{"formula": "Mg2RuH6", "sg": "#225", "xc": "HSE06", "theoretical band gap [eV]": 4.53}
{"formula": "MgO2", "sg": "Pa-3", "xc": "r²SCAN", "theoretical band gap [eV]": 4.69, "expt.": "MgO2 (Pa-3): optical gap 4.41 eV (nanostructure, UV-Vis absorption)"}
{"formula": "TmPS", "sg": "Pnma", "xc": "HSE06", "remark": "4f levels left out", "theoretical band gap [eV]": 0.43}
{"formula": "TiH6C2P2O6", "sg": "#173", "xc": "HSE06", "theoretical band gap [eV]": 5.08}
{"formula": "Ba3Cu2ScInO5Te2", "sg": "Cmcm", "xc": "HSE06", "theoretical band gap [eV]": 2.04}
{"formula": "BaTa2Se4", "sg": "Pbcm", "xc": "HSE06", "theoretical band gap [eV]": 0.91}
{"formula": "Na12V4O15(O2)", "sg": "P1", "xc": "HSE06", "theoretical band gap [eV]": 4.96}
{"formula": "Cu16ZnGa15Se16S15At", "sg": "#1", "xc": "r2SCANh", "theoretical band gap [eV]": 1.58}